First-principles data

## CoAg2Cu2 (I4/mmm), +1% biaxial strain in the (001) plane
PBEsol+DMFT results
largest lasting magnetic moment of any d shell in the paramagnetic regime: 1.377 μB
highest instantaneous on-site magnetic moment of the d electrons: 1.742 μB
quasiparticle mass enhancement: 5.017

## trigonal Al5Pt (#164), in the unit cell of NiAl5
DFT-r2SCAN results
c33: 269.7 GPa
c44: 50.24 GPa
Voigt-Reuss-Hill Poisson ratio ν_VRH: 0.331
polycrystalline longitudinal sound velocity: 6.071 km/s
polycrystalline transverse sound velocity: 3.051 km/s
Debye characteristic temperature from elastic data: 416.2 K

## monoclinic C7H4BrNSe (#4)
MS1 results
remark: doubtful: it includes the strain energy of another functional's geometry
E_f: 0.08 eV/atom

## tetragonal Ta2Ge (#139), in the unit cell of Ta2Sn
DFT-r2SCAN results
B0: 118 GPa

## HgGaCl4 (P-1)
evGW@r2SCAN results
calculated energy band gap: 5.85 eV

## PtCd3 (I4/mmm)
r2SCAN+SOC results
density of states within about 0.2 eV of the Fermi energy: 0.280 states/eV per atom
average Fermi velocity: 9.989 10⁵ m/s

## triclinic C10H2CuF12O4 (#2), pressure: 1 GPa
rVV10 results
total magnetic moment per atom: 0.03 Bohr magnetons per atom

## trigonal AlZnNi4Ti2 (#164), -3.6% [1-100] uniaxial strain, lateral dimensions fixed
PET-OMat-S (machine-learned potential) results
strain-induced change in total energy: 13.97 meV/atom
uniaxial stress (tension positive): -9.878 GPa

## trigonal Cu4Ca3Sr (#156)
DFT-HSE06 results
density of states within about 0.2 eV of the Fermi energy: 0.428 states/eV per atom

## trigonal AgScSe2 (#156)
sX-LDA results
calculated minimum direct band gap: 2.304 eV

## cotunnite (PbCl2) (Pnma)
DFT-PBEsol results
average volume per atom: 25.6 Å³ per atom
lab value: volume 25.91 Å³/atom (diffraction)

## rhombohedral AuPd2Sr4 (#166), ordered R-3m structure with 50% unlike-atom pairs
DFT-r2SCAN results
E_f: -0.56 eV/atom

## monoclinic TiZrThO6 (#8)
r2SCAN+rVV10 results
mh* (harmonic average over directions): 1.562 m0

## trigonal Al5InN6 (#156), under biaxial strain of -2% in the (0001) plane
GLLB-SC results
remark: doubtful: the differences between the cells may be largely numerical noise or rounding
mh* (harmonic average over directions): 0.893 m0

## monoclinic NbTe2, under biaxial strain of -1% in the (100) plane
PET-OMat-S (machine-learned potential) results
strain-induced change in total energy: 1.093 meV/atom
avg. in-plane stress (+ = tension): -0.669 GPa

## trigonal CGeSi (#164)
DFT-HSE06 results
average volume per atom: 16.1 Å³ per atom

## rhombohedral BiCa2I (#166)
DFT-HSE06 results
calculated energy band gap: 1.68 eV

## monoclinic Cu9PtZn2Ni3 (#8)
DFT-PBEsol results
average Zn-site bond length (12 nearest neighbors): 2.572 angstrom

## La3B2C2As2 (C2/m)
AM05 results
average volume per atom: 20.3 Å³ per atom

## monoclinic Li2MgSiS2Se2 (#5)
DFT-PBEsol results
remark: without LO-TO splitting
maximum zone-center phonon frequency (no LO-TO splitting): 509 1/cm

## C32H26N2O4 (P-1)
HSE06+D3(BJ) results
remark: doubtful: the cell isn't fully relaxed
average volume per atom: 8.8 Å³ per atom
lab value: volume 8.84 Å³/atom (150 K, diffraction)

## monoclinic AlIn3P3Sb (#6)
mBJ results
electron band mass: 0.14 m0

## tetragonal SnAlAuSe4 (#82)
MACE-MPA-0 (machine-learned potential) results
E_f: -0.45 eV/atom

## C14H18Au2Cl4N2 (C2/m), -0.75% biaxial strain in the (001) plane
HSE06+D3 results
average volume per atom: 11.3 Å³ per atom
lab value: unstrained C14H18Au2Cl4N2 (C2/m): volume 11.88 Å³/atom (298 K, diffraction)